First-principles data

SevenNet-l3i5 (machine-learned potential) run on Pb4SnSe5 (space group I4/mmm) finished: lowest optical phonon at the zone centre (negative if imaginary) = -57.45 cm⁻¹
LDA run on cubic silicon nitride finished: mean electron effective mass = 0.38 m_e; vs experiment: Si3N4 (amorphous): electron mass = 0.5 m_e (film, approximate value)
PBEsol run on ScGaAl2O6 (space group R3, #146), +4.5% (0001) biaxial strain finished: energy relative to the unstrained cell = 50.67 meV/atom, mean in-plane stress, positive in tension = 17.74 GPa
PBE run on AgFeC2O6 (space group R-3), -3% uniaxial strain along [0001] (remark: not the ground state) finished: mean transverse strain = 0.628 %
PBE run on HfGeZr2S8 (space group P-42m, #111) finished: density = 4.777 g/cm³, mean distance to the nearest neighbour = 2.438 Å, lattice constant a = 6.230 Å, lattice constant c = 6.180 Å, mean distance from the S site to its first shell of neighbours = 2.492 Å
LDA run on ordered Ta0.25Nb0.75 (space group Fm-3m, #225), -2% (001) biaxial strain finished: density of states within about 0.2 eV of the Fermi level = 1.406 states/eV per atom, mean Fermi velocity = 5.381 10⁵ m/s
PET-MAD-S 1.6 (machine-learned potential) run on ZrMoN2 (space group P-6m2) (remark: without LO-TO splitting) finished: highest zone-center phonon frequency = 599 cm-1
vdW-DF-C09 run on iron platinum (space group R-3m, #166) finished: net magnetic moment = 1.58 μB/atom; vs experiment: FePt (L1_0, P4/mmm): saturation moment per atom = 1.7 μB (approximate value, magnetometry)
PBE run on Cu3Au-type Pt3Mn, ferromagnetic (110) planes stacked antiferromagnetically finished: volume = 15.1 Å³/atom; vs experiment: Pt3Mn (Pm-3m): volume = 14.83 Å³/atom (diffraction)
MACE-MPA-0 (machine-learned potential) run on hafnium silicate (space group F-43m, #216) (remark: without LO-TO splitting) finished: highest zone-center phonon frequency = 1001 cm-1; vs experiment: HfSiO4 (I41/amd): highest zone-centre phonon = 1022 cm⁻¹ (powder, Raman spectroscopy)
PET-MAD-S 1.6 (machine-learned potential) run on hexagonal-diamond germanium (space group P63/mmc, #194) finished: volume = 23.0 Å³/atom; vs experiment: Ge (Fd-3m): volume = 22.63 Å³/atom (diffraction)
PBE run on KAgTe (space group P4/nmm) finished: formation energy = -0.63 eV/atom
PBEsol run on In4Al2P3Sb3 (space group Cm, #8), +1.5% (001) biaxial strain finished: energy relative to the unstrained cell = 4.197 meV/atom, mean in-plane stress, positive in tension = 1.588 GPa
r²SCAN run on WVSeTe3 (space group P3m1, #156), -1.2% (0001) biaxial strain finished: net magnetic moment = 0.17 μB/atom
optB88-vdW run on Ti3Pb (space group P63/mmc, #194) finished: formation energy = -0.05 eV/atom
LAK run on V2Se5 (space group Pbam, #55) finished: density of states within about 0.4 eV of the Fermi level = 0.639 states/eV per atom
LDA run on WTi3O8 (space group C2/m, #12), +1.5% (010) biaxial strain (remark: doubtful) finished: energy relative to the unstrained cell = 5.958 meV/atom, mean in-plane stress, positive in tension = 6.105 GPa
LDA run on YSc2In2N5 (space group R3m), +0.8% biaxial strain in the (0001) plane finished: computed smallest direct gap = 1.061 eV
PBEsol run on CoPtNi4Cu2 (space group P3m1, #156), pressurized to 2.5 GPa finished: lattice constant a = 2.540 Å, lattice constant c = 32.49 Å, density = 11.27 g/cm³, mean distance to the nearest neighbour = 2.447 Å, shortest distance from Ni to its first shell of neighbours = 2.398 Å, longest distance from Ni to its first shell of neighbours = 2.644 Å
PET-OMat-S+D3(BJ) (machine-learned potential) run on In2Ga2AlP5 (space group F222) finished: volume = 22.2 Å³/atom
PBE run on SnSiCO6 (space group P2, #3) finished: hole mass (harmonic mean over directions) = 2.551 m_e
PBEsol run on Zr3S4Se2, two-dimensional structure finished: electron affinity = 5.29 eV
PBEsol run on FePtNi (space group P3m1, #156), -1.5% (0001) biaxial strain finished: density of states within about 0.2 eV of the Fermi level = 0.828 states/eV per atom, mean Fermi velocity = 4.211 10⁵ m/s, spin polarisation near the Fermi level = -56.87 %, largest spin moment on one atom = 2.810 μB
PBEsol+U run on ordered Cd0.5Zn0.5S0.5Se0.5 (space group R3m, #160), +1% (0001) biaxial strain finished: computed band gap = 0.73 eV; vs experiment: Cd0.5Zn0.5S0.5Se0.5 (wurtzite, P63mc): band gap = 2.45 eV (film, 300 K, optical transmission)